GGA-PBEsol run on tetragonal perovskite PbTiO3, +3.6% biaxial (100) strain at constant perpendicular cell length finished: calculated smallest direct gap = 2.381 eV
GGA-PBE run on tetragonal W3MoO12 in #75 finished: calculated smallest direct gap = 0.639 eV
rev-vdW-DF2 run on GeSb2Se2Te2, nanosheet, in-plane strain: +1.2%, biaxial finished: calculated smallest direct gap = 0.479 eV
GW (G0W0 from LDA) run on tetragonal BaTiO3 in #99, -3% biaxial strain parallel to (100) finished: calculated smallest direct gap = 3.523 eV [experimental value: unstrained BaTiO3 (tetragonal, P4mm): smallest direct gap 3.05 eV (single crystal, 298 K, from k^2 extrapolation, optical absorption edge)]
GW (G0W0 from PBE) run on Li2HfF6 in P-31m finished: calculated smallest direct gap = 11.85 eV
MS2 run on rhombohedral LaPb2TaO6 in #146 finished: calculated smallest direct gap = 2.477 eV
HSE06 run on tetragonal GaBP2 in #115, at the lattice parameters of InBP2 finished: calculated smallest direct gap = 1.806 eV
GGA-PBE run on cubic BaCaZrTiO6 in #216, at the lattice parameters of SrCaZrTiO6 finished: calculated smallest direct gap = 2.486 eV
HSE06 run on trigonal ScGaN2 in #156, at the lattice parameters of InGaN2 finished: calculated smallest direct gap = 2.983 eV
HSE06@PBE run on GaBNP in P-6m2 finished: calculated smallest direct gap = 1.559 eV
GGA-PBEsol run on rhombohedral SrZrO3 in #160 finished: calculated smallest direct gap = 3.803 eV
PBEsol0 run on SnSi2C3 in P3m1, -3% biaxial strain in the (0001) plane finished: calculated smallest direct gap = 3.152 eV
GGA-PBEsol run on orthorhombic YSc3AlInN6 in #25, +1.6% strain along [100], no Poisson relaxation finished: calculated smallest direct gap = 0.765 eV
r²SCAN+rVV10 run on monoclinic Ge2BiSbTe5 in #8, -2.25% biaxial strain parallel to (001) finished: calculated smallest direct gap = 0.385 eV
PBE0 run on cubic GaAs in #216, at the lattice parameters of GaP finished: calculated smallest direct gap = 2.924 eV [experimental value: unstrained GaAs (sphalerite, F-43m): band gap 1.43 eV (at Γ)]
HSE06@PBE run on tetragonal WSO6 in #99 finished: calculated smallest direct gap = 3.239 eV
GLLB-SC run on trigonal Zn8S7Se in #156, uniaxial [0001] strain of +3% finished: calculated smallest direct gap = 2.771 eV
LDA+SOC run on 2H-WSSe finished: calculated smallest direct gap = 1.565 eV [experimental value: WSSe (alloy, P63/mmc): optical gap 1.77 eV (1 layer, micro-photoluminescence peak)]
HSE06@PBE run on trigonal Al4TeSeS2 in #156 finished: calculated smallest direct gap = 1.962 eV
GGA-PBE run on In2CrO6 in P-31m, -3% uniaxial strain along [0001] finished: calculated smallest direct gap = 0.560 eV
GGA-PBE run on tetragonal Ta2O5 in #139 finished: calculated smallest direct gap = 1.560 eV [experimental value: Ta2O5 (Amm2): band gap 4.0 eV (powder, diffuse reflectance)]
HSE06@PBE run on monoclinic Ga3AlP3As in #8, +3% biaxial strain parallel to (001) finished: calculated smallest direct gap = 1.673 eV
rev-vdW-DF2 run on rhombohedral MoSTe in #160, -1.6% biaxial strain parallel to (0001) finished: calculated smallest direct gap = 1.208 eV
GGA-PBEsol run on trigonal SnGe2Te3 in #164 finished: calculated smallest direct gap = 0.192 eV